Al5SbP3As (P1); HSE06@PBE; theoretical band gap: 2.02 eV
Ge3N4 (I-43d, cubic); PBEsol; theoretical band gap: 1.85 eV
B1 AlN; PBE+D3; theoretical band gap: 4.52 eV; vs measured: AlN (hexagonal): band gap = 6.2 eV (300 K, direct)
ferroelectric orthorhombic HfO2 (100), thickness t = 5.2 Å; HSE06@PBE (remark: doubtful: a label or description may not fit the structure that was computed); theoretical band gap: 5.92 eV; vs measured: bulk HfO2 (monoclinic, P21/c): band gap = 5.54 eV (single crystal, optical measurement quoted from earlier work)
L12 TiZn3 (Pm-3m); LDA; theoretical band gap: 0.00 eV
HgZn4S5 (R3m), (11-20) surface, 5.8 Å film; PBEsol+D3(BJ); theoretical band gap: 2.30 eV
ordered Sn0.375Ge0.625S0.375Se0.625 (Pm, monoclinic), free-standing 2D crystal, 2-layer slab; HSE06@PBE; theoretical band gap: 1.06 eV
AuGa (001) (Pnma, orthorhombic), thickness t = 9.4 Å; r²SCAN; theoretical band gap: 0.00 eV; vs measured: bulk AuGa (B31, Pnma): band gap = 0 eV (a metal, no gap)